Zr2Si3C5 in R3m by PET-MAD-S 1.6 (machine-learned potential) → bulk modulus B 166 GPa
laurite (RuS2) by PBEsol → lowest ω_opt(Γ) (< 0 if imaginary) 179.0 1/cm
ordered In0.5Ga0.5P in P3m1, uniaxially strained by +1% along [0001] by PBEsol → mean atomic volume 22.8 Å3/atom
Sn5GeSi4 in R3m, -2% biaxial strain in the (11-20) plane by PBEsol → mean atomic volume 26.5 Å3/atom
Sc2InGaSe6 in P-3m1 by SevenNet-l3i5 (machine-learned potential) → lowest ω_opt(Γ) (< 0 if imaginary) -56.13 1/cm
CuO in P42/mmc, (001) plane strained biaxially by +3%, remaining dimensions unchanged by PBE+D3(BJ) → average DOS within approximately ±0.2 eV of the Fermi level 0.565 states/eV per atom, ⟨v_F⟩ 2.929 10⁵ m/s
S in P3121 by PBE (remark: doubtful: it relaxed to a cell whose proportions differ from the given one's by over 8%) → G_VRH 4.62 GPa, Young's modulus (Voigt–Reuss–Hill average) 11.53 GPa, elastic constant C11 3.04 GPa, elastic constant C12 0.98 GPa, elastic constant C13 2.20 GPa [experimental value: S (Fddd): Young's modulus = 19.5 GPa; S (orthorhombic, Fddd): shear modulus = 5.3 GPa (single crystal, 298 K, isotropic aggregate value)]
ordered HfS1.5Se0.5 in P3m1, +1.12% [0001]/[11-20] shear strain by HSE06 → computed band gap 1.26 eV
Ga2NP in P3m1, +1% isotropic strain within the (0001) plane by PBE → average DOS within approximately ±0.2 eV of the Fermi level 0.081 states/eV per atom, energy relative to the unstrained structure 2.126 meV atom⁻¹, direction-averaged in-plane stress σ_ip (positive for tension) 2.054 GPa
Pb2SSe2Zn in I-4m2 by PBE → mean atomic volume 32.8 Å3/atom
TaNiSi2 in P4/mmm by PBEsol → mean atomic volume 13.2 Å3/atom
ordered Mg0.6Zn0.4S in Immm by PET-OMat-S (machine-learned potential) → mean atomic volume 17.4 Å3/atom
Hf2Ti2VN5 in R-3m by PET-OMAD-S (machine-learned potential) → mean atomic volume 10.0 Å3/atom
Hf2O8VW in Cmmm, +2% isotropic strain within the (100) plane by r²SCAN+rVV10 → average DOS within approximately ±0.4 eV of the Fermi level 0.318 states/eV per atom, degree of spin polarisation around E_F 69.48 %, highest spin magnetic moment among all atomic sites 2.390 Bohr magnetons
Ba3Ti2SnO9 in Cmm2 by rigid-ion Morse (force field) (remark: doubtful) → mean atomic volume 13.2 Å3/atom
CdI2, sheet by PBEsol+D3 (remark: without LO-TO splitting) → highest Γ-point phonon frequency 161 1/cm
CGeSi2 in I-42d, -1% isotropic strain within the (001) plane by LDA → mean atomic volume 14.3 Å3/atom
NiPS3, nanosheet, +3% in-plane biaxial strain by PET-OMAD-S (machine-learned potential) (remark: without LO-TO splitting) → highest Γ-point phonon frequency 498 1/cm
C3NbTaTi in P3m1 by PBE → mean atomic volume 10.9 Å3/atom
Al2ClGa2La3 in Cm by MACE-MPA-0 (machine-learned potential) → mean atomic volume 24.8 Å3/atom
ordered In0.5Al0.5N in R3m, pressurized to 1.5 GPa by PBEsol → computed minimum direct band gap 0.834 eV [experimental value: In0.5Al0.5N (alloy, wurtzite, P63mc): optical gap = 2.56 eV (film, sputtered on sapphire, degenerate n-type 10^20-10^21 cm-3, Burstein-Moss shifted)]
ZrPtS4 in P2/m by PET-OMat-S+D3(BJ) (machine-learned potential) → mean atomic volume 19.9 Å3/atom
Hf2N4Si in I-42d, +1.2% isotropic strain within the (001) plane by PBE → directional harmonic mean hole mass ⟨1/m_h*⟩⁻¹ 0.951 m₀, energy relative to the unstrained structure 3.845 meV atom⁻¹, direction-averaged in-plane stress σ_ip (positive for tension) 4.243 GPa
Co3Si2SnTi3 in P-62m by MACE-MPA-0 (machine-learned potential) (remark: without LO-TO splitting) → highest Γ-point phonon frequency 392 1/cm
LaO8Ta2Y in P2 by SevenNet-l3i5+D3(BJ) (machine-learned potential) (remark: without LO-TO splitting) → highest Γ-point phonon frequency 785 1/cm
Fe3Mn2Ni7 in Fmmm by r2SCAN (remark: doubtful: it relaxed to a cell whose proportions differ from the given one's by over 8%) → total magnetic moment per atom 1.80 μB/atom
InO6Sc3 in R3 by LDA (remark: doubtful: it includes the strain energy of another functional's geometry) → E_form -3.49 eV atom⁻¹
ordered Hf0.5Zr0.5C in P4/mmm by PBE → mean atomic volume 12.8 Å3/atom
fluorite CdF2 in Fm-3m, +2.4% biaxial strain in the (111) plane by PET-OMat-S+D3(BJ) (machine-learned potential) → mean atomic volume 13.7 Å3/atom [experimental value: unstrained CdF2 (Fm-3m): volume = 13.03 Å³/atom (diffraction)]
ordered Cd0.5Hg0.5Se in R3m, -2% isotropic strain within the (0001) plane by r2SCAN → energy relative to the unstrained structure 6.456 meV atom⁻¹, direction-averaged in-plane stress σ_ip (positive for tension) -1.698 GPa
GeS4Sb2, nanosheet by PBE (remark: doubtful) → ionisation energy 6.01 eV
CuZnAs in F-43m by PBEsol → lowest ω_opt(Γ) (< 0 if imaginary) 104.7 1/cm